DFT results

crystal  space group  case  expt.  theory  remark  result
AlGaNP  P1  +2.25% uniaxial strain along [100]  -  PBEsol  -  average volume per atom 15.3 A^3/atom
NaLi2Ta3O6  #8  -  -  PBEsol  without LO-TO splitting  ω_max(Γ) 629 1/cm
Ti3Ir2NiGa2Al  Amm2  -  -  SevenNet-0 (machine-learned potential)  -  formation enthalpy -0.76 eV atom⁻¹
Ga5P3As2  Cm  at 2 GPa  GaP0.6As0.4 (alloy, F-43m): smallest direct gap 2.16 eV (polycrystal, 1e+17 carriers per cm³, 300 K, electroreflectance)  r2SCAN  -  computed minimum vertical band gap 1.932 eV
Cd5MgS4Te2  #156  -  -  M06-SX  -  computed minimum vertical band gap 0.804 eV
TiSi5C6  R3  -  -  MS1  -  hole eff. mass (directional harmonic avg.) 1.581 m₀
GeSiC  Imm2  +3% uniaxial strain along [100], other dimensions held  -  vdW-DF3-opt2  -  average DOS within approximately ±0.2 eV of the Fermi level 0.040 states/eV per atom; total energy per atom referenced to zero strain 9.925 meV/atom; axial stress under uniaxial loading (tensile positive) 7.413 GPa
MoCuZn2  #123  -  -  r²SCAN+SOC  -  average DOS within approximately ±0.2 eV of the Fermi level 0.312 states/eV per atom; average electron speed at the Fermi level 7.543 10⁵ m/s
CsKZrF6  #149  (10-10) in-plane biaxial strain of -1.5%  -  r2SCAN  -  average volume per atom 22.8 A^3/atom
ordered BeS0.5Se0.5  #115  under 2 GPa  -  HSE12s  -  computed band-gap energy 3.34 eV
VAlO3  #148  -  -  CHGNet 0.3.0 (machine-learned potential)  without LO-TO splitting  ω_max(Γ) 602 1/cm
BaCu2S2  #141  -  BaCu2S2 (Pnma): volume 19.51 Å³/atom (diffraction)  HSE06  -  average volume per atom 25.4 A^3/atom
Sc3As2S  #71  under 15 GPa  -  r²SCAN+D3(BJ)  -  average DOS within approximately ±0.2 eV of the Fermi level 0.247 states/eV per atom
rock-salt titanium nitride  -  (111) in-plane biaxial strain of +2%, no out-of-plane cell relaxation  -  PBEsol  -  average DOS within approximately ±0.2 eV of the Fermi level 0.428 states/eV per atom; average electron speed at the Fermi level 6.913 10⁵ m/s; total energy per atom referenced to zero strain 15.39 meV/atom; half-trace of the in-plane stress tensor (compression negative) 13.05 GPa
Ca5VO6  #12  under uniaxial strain of +1% in the [010] direction  -  MVS  not the ground state  net spin moment 0.25 μB per atom
CsRbTe  P4/nmm  -3% biaxial strain in the (001) plane  -  PBEsol+D3(BJ)-ATM  -  computed band-gap energy 1.99 eV